Within PBEsol, Nb₂TiMo [Cmm2, no. 35] (remark: without LO-TO splitting) is found to have a maximum zone-center phonon frequency (no LO-TO splitting) of 222 cm⁻¹.

Ta₂WMoAs₄ [Amm2, no. 38] was studied in PET-OMat-S (machine-learned potential) (remark: without LO-TO splitting), where its maximum zone-center phonon frequency (no LO-TO splitting) equals 271 cm⁻¹.

InGaSe₃ [P2₁/m, no. 11] was studied in rVV10 (remark: without LO-TO splitting), where its maximum zone-center phonon frequency (no LO-TO splitting) equals 253 cm⁻¹.

Within PBEsol, ZrCuGa₂ [P4/nmm, no. 129] (remark: without LO-TO splitting) is found to have a maximum zone-center phonon frequency (no LO-TO splitting) of 254 cm⁻¹.

Within MACE-MPA-0 (machine-learned potential), In₃AuSb₄ [I4̄2m, no. 121] (constrained to the In₃GaSb₄ lattice) (remark: without LO-TO splitting) is found to have a maximum zone-center phonon frequency (no LO-TO splitting) of 155 cm⁻¹.

monoclinic ZnMoO₄ (uniaxial strain ε = +1.5% along [001]) was studied in MACE-MPA-0 (machine-learned potential) (remark: without LO-TO splitting), where its maximum zone-center phonon frequency (no LO-TO splitting) equals 816 cm⁻¹. Experiment gives unstrained ZnMoO4 (P2/c) a highest zone-centre phonon of 878 cm⁻¹ (powder, FT-Raman).

tetragonal BaTiO₃ [P4mm, no. 99] was studied in r2SCAN (remark: without LO-TO splitting), where its maximum zone-center phonon frequency (no LO-TO splitting) equals 551 cm⁻¹. In the lab, BaTiO3 (P4mm) shows a highest zone-centre phonon of 515 cm⁻¹ (single crystal, Raman).

Within r2SCAN+D3(BJ), Ti₂SnS₃Se₃ [P3m1, no. 156] (constrained to the Hf₂SnS₃Se₃ lattice) (remark: without LO-TO splitting) is found to have a maximum zone-center phonon frequency (no LO-TO splitting) of 347 cm⁻¹.

Within WC, PdSe₂ [P2₁/c, no. 14] (at 3 GPa) (remark: without LO-TO splitting) is found to have a maximum zone-center phonon frequency (no LO-TO splitting) of 228 cm⁻¹. Measurements on PdSe2 (orthorhombic puckered pentagonal layered, Pbca) at ambient pressure find a highest zone-centre phonon of 271.5 cm⁻¹ (300 K, Raman).

L12 CrNi3 [Pm-3m] (-1% uniaxial strain along [001]) was studied in SevenNet-l3i5 (machine-learned potential) (remark: without LO-TO splitting), where its maximum zone-center phonon frequency (no LO-TO splitting) equals 287 cm⁻¹.

Within PBEsol, CsRbTe [P4/nmm] (-1.5% biaxial strain in the (001) plane) (remark: without LO-TO splitting) is found to have a maximum zone-center phonon frequency (no LO-TO splitting) of 84 cm⁻¹.

δ′-Ti₂N [I4₁/amd, no. 141] ((001) in-plane biaxial strain of +2%) was studied in PET-OMat-S (machine-learned potential) (remark: without LO-TO splitting), where its maximum zone-center phonon frequency (no LO-TO splitting) equals 615 cm⁻¹.

Sc3Al2N5 [R-3m] (+3% biaxial strain in the (0001) plane, other dimensions held) was studied in CHGNet 0.3.0+D3(BJ) (machine-learned potential) (remark: without LO-TO splitting), where its maximum zone-center phonon frequency (no LO-TO splitting) equals 649 cm⁻¹.

Within r2SCAN+D3(BJ), Be₄SO₃ [Amm2, no. 38] ((001) in-plane biaxial strain of +1%) (remark: without LO-TO splitting) is found to have a maximum zone-center phonon frequency (no LO-TO splitting) of 914 cm⁻¹.

Within MACE-MPA-0+D3(BJ) (machine-learned potential), SeO2 [P42/mbc] (-1% biaxial strain in the (001) plane) (remark: without LO-TO splitting) is found to have a maximum zone-center phonon frequency (no LO-TO splitting) of 856 cm⁻¹.

Within PET-OMat-S (machine-learned potential), L12 VPd₃ (uniaxial strain ε = +2.25% along [111]) (remark: not the ground state; without LO-TO splitting) is found to have a maximum zone-center phonon frequency (no LO-TO splitting) of 214 cm⁻¹.

Ba₂HfS₂Se₂ [I4/mmm, no. 139] ((001) in-plane biaxial strain of +2.4%) was studied in PET-OMat-S (machine-learned potential) (remark: without LO-TO splitting), where its maximum zone-center phonon frequency (no LO-TO splitting) equals 276 cm⁻¹.

CaF2-type PtAl₂ (uniaxial strain ε = -1.2% along [111]) was studied in PBEsol (remark: without LO-TO splitting), where its maximum zone-center phonon frequency (no LO-TO splitting) equals 301 cm⁻¹.

Within PBEsol, Ba₂CuSi [R3m, no. 160] (remark: without LO-TO splitting) is found to have a maximum zone-center phonon frequency (no LO-TO splitting) of 237 cm⁻¹.

VSi2 [Fddd] (on the lattice of TiSi2) was studied in HSE06 (remark: without LO-TO splitting), where its maximum zone-center phonon frequency (no LO-TO splitting) equals 431 cm⁻¹.

SrMgZn₂ [Amm2, no. 38] was studied in PBEsol (remark: without LO-TO splitting), where its maximum zone-center phonon frequency (no LO-TO splitting) equals 204 cm⁻¹.

Within PET-MAD-S 1.6 (machine-learned potential), Mg6Pd2Al [P-3m1] (remark: without LO-TO splitting) is found to have a maximum zone-center phonon frequency (no LO-TO splitting) of 336 cm⁻¹.

PtPdSe₄ [P2₁/c, no. 14] ((001) in-plane biaxial strain of +4.5%) was studied in rVV10 (remark: without LO-TO splitting), where its maximum zone-center phonon frequency (no LO-TO splitting) equals 207 cm⁻¹.

Ag₂Tl [Cm, no. 8] was studied in r2SCAN (remark: without LO-TO splitting), where its maximum zone-center phonon frequency (no LO-TO splitting) equals 152 cm⁻¹.

Within PET-OMAD-S (machine-learned potential), W2Mo4RuRh [Pmmm] (remark: without LO-TO splitting) is found to have a maximum zone-center phonon frequency (no LO-TO splitting) of 263 cm⁻¹.

Hf₂SiO [P6₃/mmc, no. 194] ((0001) in-plane biaxial strain of +0.5%) was studied in PET-OMat-S (machine-learned potential) (remark: without LO-TO splitting), where its maximum zone-center phonon frequency (no LO-TO splitting) equals 397 cm⁻¹.

Within PET-OMAD-S (machine-learned potential), InAl₄P₃As₂ [I4̄m2, no. 119] (remark: without LO-TO splitting) is found to have a maximum zone-center phonon frequency (no LO-TO splitting) of 439 cm⁻¹.

Within MACE-MPA-0+D3(BJ) (machine-learned potential), TiNBr [R-3m] (-1% uniaxial strain along [11-20]) (remark: without LO-TO splitting) is found to have a maximum zone-center phonon frequency (no LO-TO splitting) of 523 cm⁻¹.

Within r2SCAN, ordered InP₀.₇₅Sb₀.₂₅ [Amm2, no. 38] (remark: without LO-TO splitting) is found to have a maximum zone-center phonon frequency (no LO-TO splitting) of 309 cm⁻¹.

Within MACE-MPA-0 (machine-learned potential), HfNb₂Mo₃N₆ [P312, no. 149] (remark: without LO-TO splitting) is found to have a maximum zone-center phonon frequency (no LO-TO splitting) of 569 cm⁻¹.

Within r2SCAN, K₂AuCuTe₂ [C2/m, no. 12] (remark: without LO-TO splitting) is found to have a maximum zone-center phonon frequency (no LO-TO splitting) of 269 cm⁻¹.

CsK₂Br₃ [P3̄m1, no. 164] was studied in N12 (remark: without LO-TO splitting), where its maximum zone-center phonon frequency (no LO-TO splitting) equals 133 cm⁻¹.